Q: What does GGA-PBEsol give for VWGe₂Si₂ (space group Cmmm)?
A: The calculated bandgap is 0.00 eV.

Q: What does LDA give for the GeC₅ (11-20) surface (space group P3m1) (6.9 Å film)?
A: The calculated bandgap is 0.00 eV.

Q: What does GGA-PBEsol give for the TiTaN (100) surface (space group Cmmm) (10.5 Å film)?
A: The calculated bandgap is 0.00 eV.

Task: estimate the RPBE result for the W₂MoSi₆ (100) surface (space group C2/m) (3.9 Å film).
Answer: calculated bandgap 0.00 eV

Q: What does GGA-PBE give for Hg₂In₃GaSe₈ (space group C2)?
A: The calculated bandgap is 0.88 eV.

Task: estimate the HSE06@PBE result for a (0001) film of Si₃N₄ (about 7 Å thick).
Answer: calculated bandgap 3.34 eV

Task: estimate the HSE06@PBE result for CdAl2HfO6 (space group P-3m1).
Answer: calculated bandgap 3.41 eV

Task: estimate the HSE result for a (111) film of SrH2 (about 10 Å thick).
Answer: calculated bandgap 2.59 eV

Q: What does r²SCAN give for the PtSeTe (11-20) surface (space group P3m1) (3.9 Å film)?
A: The calculated bandgap is 0.66 eV.

Task: estimate the GGA-PBEsol result for the ordered Hf₀.₅Zr₀.₅N (110) surface (space group P4/mmm) (9.1 Å film).
Answer: calculated bandgap 0.00 eV

Task: estimate the PBE+D3(BJ) result for BiSbTe₃ (space group C2/m) (remark: doubtful: the gap is so narrow that the bands may be crossed or inverted).
Answer: calculated bandgap 0.02 eV

Task: estimate the LDA result for the InGaSTe (100) surface (space group Pmn2₁) (6.1 Å film) (remark: doubtful).
Answer: calculated bandgap 0.17 eV

Task: estimate the LDA result for ZrTiC (space group R3m).
Answer: calculated bandgap 0.00 eV

Task: estimate the GGA-PBEsol result for ordered AlP₀.₇₅As₀.₂₅ (space group Amm2).
Answer: calculated bandgap 1.21 eV

Experimentally, KBiS2 (R-3m) has an optical gap of 1.55 eV (at room temperature, by diffuse reflectance, on a powder).
Task: estimate the HSE03 result for the (110) surface of KBiS2 (space group P4/mmm) (8.9 Å film) (remark: doubtful: the step to a band edge, which was taken from another method's bands, may not hold here).
Answer: calculated bandgap 0.00 eV

Q: What does HSE06@PBE give for Na5LiCl4Br2 (space group C2)?
A: The calculated bandgap is 5.80 eV.